| Compound | Symmetry | System | Theory | Result | experiment |
|---|---|---|---|---|---|
| AlGaN2 (11-20) | P3m1 | 6.3 Å film | HSE06@PBE | conduction band minimum below the vacuum level 3.33 eV | - |
| orthorhombic PtGe | - | - | DFT-PBEsol | mean atomic volume 16.2 Å³/atom | volume 16.08 Å³/atom (diffraction) |